Tl2CrF6 (10-11) surface in P-3m1, 10.4 Å thin film
functional: WC
net magnetic moment: 0.2 μB per atom

ScTiNi in P-62m, (10-10) surface, 3.6 Å film
functional: DFT (PBEsol)
net magnetic moment: 0.3 μB per atom

rhombohedral CrI3
functional: MVS
net magnetic moment: 0.8 μB per atom
experimental value: saturation moment per atom = 0.75 μB (SQUID magnetometry)

Sr4HfTi3O11 in Pm
functional: r²SCAN+D3(BJ)-ATM
net magnetic moment: 0.1 μB per atom